Computed values

Measurements on LiAlSe2 (Pna21) find a band gap of 3.6 eV (powder, optical band gap). At the HSE level, LiAlSe2 [I-42d] shows a computed band gap of 3.97 eV.
At the r2SCAN+rVV10 level, BeB2Te4 [I-4] (remark: without LO-TO splitting) shows a highest zone-center phonon frequency of 564 cm⁻¹.
At the r²SCAN level, GdRh3B2 [P6/mmm] shows a bulk modulus of 218 GPa.
According to HSE06, on the structure from r2SCAN, of the electrons alone, at long wavelengths, K2Pb(CO3)2 [R-3m] has a birefringence in HSE06 of 0.191 and a refractive index in HSE06 of 1.683.